Calculations on BiRuO3 (R3c) (-3% strain applied along the [0001] axis) with DFT-PBEsol yield a density of states within about 0.2 eV of the Fermi level of 0.580 states/eV per atom, an energy relative to the unstrained cell of 6.344 meV/atom and a uniaxial stress, positive in tension of -5.845 GPa. Calculations on LiNbO3-type MgTiO3 with DFT-PBE (remark: doubtful) yield a mean electron effective mass of 1.92 m_e. With MACE-MPA-0 (machine-learned potential), we obtain for Ba2LaAg5Se6 (C2/m) a formation energy of -1.05 eV/atom. With rev-vdW-DF2, we obtain for ordered Ba0.2Sr0.8 (R-3m) a formation energy of 0.00 eV/atom. Calculations on trigonal Se (P3221) (at 4 GPa) with PET-MAD-S 1.6+D3(BJ) (machine-learned potential) yield a volume of 23.1 Å³/atom. Measurements on Se (P3221) at ambient pressure find a volume of 27.10 Å³/atom (diffraction). With DFT-PBE, we obtain for MnBi2Se2Te2 (R3m) (+2% equibiaxial strain in (0001), other strain components zero) a largest spin moment on one atom of 4.396 μB. Calculations on δ′-NbN (P6_3/mmc) with DFT (LDA) yield a density of states within about 0.2 eV of the Fermi level of 0.299 states/eV per atom and an energy relative to the I41md structure of 122.7 meV/atom. Calculations on ordered HfS0.25Se1.75 (Cm) (+2.4% biaxial strain parallel to (100)) with PBE+D3(BJ) (remark: doubtful) yield a mean electron effective mass of 0.54 m_e.